Computed values

tetragonal Al6P5As [P-4m2, tetragonal] by GGA-PBE → volume per atom 21.3 Å^3/atom
TaNbO5 [I4mm] by r²SCAN → cell length a 5.250 Å, lattice constant c 9.582 Å, density 4.451 g/cm3, average nearest-neighbor distance 1.905 Å
trigonal ordered Ge0.25Si0.75 [P3m1, trigonal] by GFN1-xTB (tight binding) (remark: without LO-TO splitting) → highest-frequency Γ mode without LO–TO splitting 445 cm^-1; vs measured: Ge0.25Si0.75 (diamond-type random alloy, Fd-3m): highest zone-centre phonon 502 cm⁻¹ (film, 300 K, Raman scattering)
spinel ZnFe2O4 [Fd-3m, cubic] by PBE+U → volume per atom 11.1 Å^3/atom; vs measured: volume 10.74 Å³/atom (diffraction)
monoclinic YSc2Ga3N6 [C2, monoclinic], fixed YSc2Al3N6 cell by GGA-PBEsol → average nearest-neighbor distance 2.095 Å, ⟨d_NN⟩ (Ga site, 6-fold coordination) 2.151 Å
cubic Cs2LiIrC6N6 [Fm-3m, cubic], +2.4% biaxial strain parallel to (001) by GGA-PBEsol → ΔE vs. the undeformed cell 2.884 meV per atom, mean in-plane stress σ_∥ (positive = tensile) 1.050 GPa
trigonal W7CrN8 [P3m1, trigonal] by SevenNet-l3i5 (machine-learned potential) → volume per atom 10.0 Å^3/atom
rhombohedral ordered In0.4Ga0.6P0.2As0.8 [R3m, rhombohedral] by GGA-PBEsol → cell length a 4.096 Å, lattice constant c 50.25 Å, density 5.251 g/cm3, average nearest-neighbor distance 2.458 Å
rhombohedral Ge2C3 [R3m, rhombohedral] by GFN1-xTB (tight binding) → mean density of states in a window of roughly ±0.2 eV centred on E_F 0.152 states/eV per atom
geikielite (MgTiO3) [R-3], at 10 GPa by GGA-PBEsol → cell length a 4.980 Å, lattice constant c 13.53 Å, density 4.121 g/cm3, average nearest-neighbor distance 1.879 Å, shortest Ti–X distance (X in the first shell) 1.849 Å, distance from titanium to the furthest atom in its first coordination sphere 2.063 Å; vs measured: MgTiO3 (E2_2, R-3) at ambient pressure: a = 5.05, c = 13.93 Å; MgTiO3 (R-3) at ambient pressure: density 3.91 g/cm³ (298 K)
HfTi3O8 [Cm], +2% biaxial strain in the (100) plane by GGA-PBEsol → m_e* 0.66 mₑ
rhombohedral NaYO2 [R-3m, rhombohedral] by GGA-PBE → calculated minimum direct band gap 4.311 eV